Calculated properties

With r2SCAN, we obtain for Cs₃FrBr₄ in Cmmm (-1.5% biaxial strain in the (010) plane) (remark: without LO-TO splitting) a highest-frequency Γ mode without LO–TO splitting of 88 cm^-1.
Calculations on In₂Ag₂MgSr in P3̄m1 (+3% shear strain between [1-100] and [0001]) with HISS+SOC yield a calculated VBM–CBM gap of 0.0 eV.
Calculations on lithium peroxide (LiO) in C2/m with r2SCAN yield a calculated minimum direct band gap of 3.447 eV. Experimentally, LiO (P63/mmc) has an optical gap of 3.0 eV (powder, 295 K, UV/Vis diffuse reflectance).
With HISS, we obtain for AlGaZnS₂O₂ in C2 a directional harmonic mean hole mass ⟨1/mh*⟩⁻¹ of 0.664 m0, a Hill shear modulus of 39.22 GPa, a Hill Young's modulus EH of 100.6 GPa, a highest Γ-point phonon frequency of the simulation cell of 724.8 cm^-1, an energy of mixing ΔE_mix (reference states: ZnGaAlS₄ and ZnGaAlO₄, both in space group I4̄) of 80.58 meV per atom and a polycrystalline Poisson's ratio ν (Hill average) of 0.283.
Calculations on beryllium sulphide (BeS) in P4₂/mnm (+0.5% uniaxial strain along [001]) with SevenNet-l3i5 (machine-learned potential) yield a strain energy of 0.178 meV per atom and a uniaxial stress (+ tensile, − compressive) of 0.752 GPa.
With r2SCAN, we obtain for NiPt in R3̄m (+0.5% biaxial strain in the (11-20) plane) a density of states within about 0.2 eV of the Fermi energy of 0.611 states/eV per atom, an average vF of 5.492 10⁵ m/s, a spin polarisation in the vicinity of the Fermi level of -41.36 %, a largest local magnetic moment (spin contribution) of 0.991 Bohr magnetons, a strain energy of 0.848 meV per atom and a mean biaxial stress (tension positive) of 1.992 GPa. Experimentally, unstrained Ni0.5Pt0.5 (alloy, Fm-3m) has an ordered moment of 0.28 μB (for Ni, magnetic diffuse neutron scattering).
Calculations on Ag2HgSnS2Te2 in C2 with r²SCAN+D3(BJ) yield a calculated VBM–CBM gap of 0.2 eV.
With HSE06, we obtain for Hf2ZrIr6Pt3 in C2/m a density of states within about 0.4 eV of the Fermi energy of 0.323 states/eV per atom.
With HSE06, we obtain for Pt₉NiMn₂ in P3̄m1 (+2.4% biaxial strain in the (0001) plane, other dimensions held) a calculated VBM–CBM gap of 0.0 eV.
With HSE06, we obtain for KTlS2 in P-6m2 (on the lattice of RbTlS2) a calculated VBM–CBM gap of 2.1 eV.
With r²SCANh, we obtain for Al₃InSb₂As₂ in Cm (+0.8% biaxial strain in the (010) plane) a calculated minimum direct band gap of 0.704 eV.
With r2SCAN, we obtain for La2Ge2Se in R-3m (at 8 GPa) (remark: without LO-TO splitting) a highest-frequency Γ mode without LO–TO splitting of 217 cm^-1.